{"compound": "GaIn2As3", "space_group": "Cmcm, no. 63", "method": "DFT (PBEsol)", "cell volume per atom [Å3/atom]": 25.4}
{"compound": "Ag3Ni2In", "space_group": "P-6m2, no. 187", "system": "under biaxial strain of +2% in the (0001) plane", "method": "SevenNet-l3i5 (machine-learned potential)", "strain energy Es [meV per atom]": 5.104, "mean in-plane stress (negative in compression) [GPa]": 2.344}
{"compound": "cubic perovskite BZO", "method": "GW (G0W0 from PBEsol)", "calculated direct gap Eg,dir [eV]": 4.944, "lab value": "smallest direct gap = 4.89 eV (cubic perovskite, UV-visible transmittance)"}
{"compound": "Zr2SnSe6", "system": "sheet", "method": "BLYP", "remark": "doubtful: the gap is so narrow that the bands may be crossed or inverted", "calculated E_gap [eV]": 0.10}
{"compound": "barium indate", "space_group": "Pmm2, no. 25", "method": "DFT (PBE)", "E_f [eV per atom]": -2.08}
{"compound": "Zr2MnCoSe2", "space_group": "R3m, no. 160", "system": "biaxially strained by -3% in the (0001) plane, cell otherwise fixed", "method": "DFT (PBE)", "remark": "doubtful: the gap is so narrow that the bands may be crossed or inverted", "calculated direct gap Eg,dir [eV]": 0.402}
{"compound": "BaMnWSnO6", "space_group": "F-43m, no. 216", "method": "DFT (PBE)", "highest spin moment of any atom [μ_B]": 4.264}
{"compound": "Mg2SnS3", "space_group": "P-3m1", "method": "PET-OMat-S (machine-learned potential)", "compression modulus [GPa]": 64}
{"compound": "Pb3S2Se", "space_group": "I4/mmm", "system": "-1% biaxial strain in the (001) plane", "method": "DFT (PBEsol)", "cell volume per atom [Å3/atom]": 26.2}
{"compound": "Sr3MnIrO6", "space_group": "R-3c, no. 167", "method": "PBE+U", "E_f [eV per atom]": -2.48}
{"compound": "TiVO3", "space_group": "R3c, no. 161", "method": "DFT (PBE)", "net spin moment [μB per atom]": 0.59}
{"compound": "HfZrTi2O8", "space_group": "P-4m2, no. 115", "system": "under biaxial strain of -2.4% in the (110) plane", "method": "PET-OMAD-S (machine-learned potential)", "cell volume per atom [Å3/atom]": 12.4}
{"compound": "cadmium gallium selenide", "space_group": "I-4, no. 82", "system": "keeping the CdGa2S4 lattice", "method": "MACE-MPA-0 (machine-learned potential)", "compression modulus [GPa]": 63, "lab value": "unstrained CdGa2Se4 (I-4): bulk modulus = 41.5 GPa (experimental value quoted from Grzechnik et al.)"}
{"compound": "BiSbSe2Te", "space_group": "R3m, no. 160", "system": "under biaxial strain of +1.2% in the (0001) plane", "method": "DFT-LDA", "strain energy Es [meV per atom]": 2.117, "mean in-plane stress (negative in compression) [GPa]": 0.992}
{"compound": "VCrB7C", "space_group": "Pm", "system": "+1.5% biaxial strain in the (001) plane", "method": "DFT (PBEsol)", "distance from C to its farthest first-shell neighbor [Å]": 1.804, "relative change in the (001) interplanar spacing [%]": -0.293}
{"compound": "IrCu", "space_group": "Pm-3m, no. 221", "method": "r2SCAN meta-GGA", "average electron speed at the Fermi level [10⁵ m/s]": 4.829, "spin polarisation of the electronic states near the Fermi level [%]": -18.29}
{"compound": "silver copper sulfide", "space_group": "P4/nmm, no. 129", "system": "at p = 8 GPa", "method": "DFT (PBE)", "remark": "doubtful", "density of states within about 0.2 eV of the Fermi energy [states/eV per atom]": 0.070}
{"compound": "CoZnCr4O8", "space_group": "F-43m", "method": "rigid-ion Morse (force field)", "cell volume per atom [Å3/atom]": 10.5}
{"compound": "α-tin(II) selenide", "system": "shear strain of +3.6% between the [001] and [100] directions", "method": "rVV10", "mean nearest-neighbour distance [Å]": 2.812, "shortest Sn–X distance (X in the first shell) [Å]": 2.808, "distance from Sn to its farthest first-shell neighbor [Å]": 2.857}
{"compound": "Tl4C2TeSe", "space_group": "R3m", "method": "PET-OMAD-S (machine-learned potential)", "E_f [eV per atom]": 0.83}
{"compound": "Mg3PSb", "space_group": "P3m1, no. 156", "system": "at p = 4 GPa", "method": "PBE0@PBE", "calculated E_gap [eV]": 1.81}
{"compound": "SnGe", "space_group": "R-3m", "system": "+0.75% uniaxial strain along [11-20]", "method": "DFT (PBE)", "average strain perpendicular to the loading direction [%]": -0.188}
{"compound": "FeNbTe4", "space_group": "P2/m, no. 10", "method": "rev-vdW-DF2", "E_f [eV per atom]": -0.19}
{"compound": "In2GaAlO6", "space_group": "R3, no. 146", "system": "under biaxial strain of +4.5% in the (10-10) plane", "method": "SevenNet-0+D3(BJ) (machine-learned potential)", "cell volume per atom [Å3/atom]": 11.6}
{"compound": "bcc iron", "system": "uniaxially strained by +2.25% along [110]", "method": "SCAN", "DOS(EF) [states/eV per atom]": 0.863, "average electron speed at the Fermi level [10⁵ m/s]": 4.095, "spin polarisation of the electronic states near the Fermi level [%]": -52.91, "highest spin moment of any atom [μ_B]": 2.546, "lab value": "unstrained Fe (Im-3m): ordered moment = 2.2 μB (for Fe, neutron scattering)"}
{"compound": "Ba2BiTaO6", "space_group": "Pmm2, no. 25", "method": "revPBE", "lowest ω_opt(Γ) (< 0 if imaginary) [cm⁻¹]": -79.40}
{"compound": "rutile (titania)", "system": "under biaxial strain of +0.75% in the (001) plane", "method": "DFT (PBE)", "strain energy Es [meV per atom]": 0.961, "mean in-plane stress (negative in compression) [GPa]": 2.442}
{"compound": "ZrTi3O8", "space_group": "Cm, no. 8", "system": "under biaxial strain of +1.6% in the (100) plane", "method": "DFT-LDA", "electron band mass [m_e]": 2.14}
{"compound": "ZrZn3", "space_group": "I4/mmm", "method": "DFT-LDA", "remark": "doubtful: it includes the strain energy of another functional's geometry", "E_f [eV per atom]": -0.23}
{"compound": "TiZr2TaSi4", "space_group": "Pmmm, no. 47", "method": "DFT (PBEsol)", "density of states within about 0.2 eV of the Fermi energy [states/eV per atom]": 0.500}
{"compound": "Ce4AuAgCu2", "space_group": "Pmmm", "method": "PET-OMat-S (machine-learned potential)", "G_Hill [GPa]": 30.57, "Hill Young's modulus EH [GPa]": 79.39}
{"compound": "In2Al2N3Sb", "space_group": "P3m1, no. 156", "system": "at p = 1 GPa", "method": "r2SCAN+D4", "density of states within about 0.2 eV of the Fermi energy [states/eV per atom]": 0.124}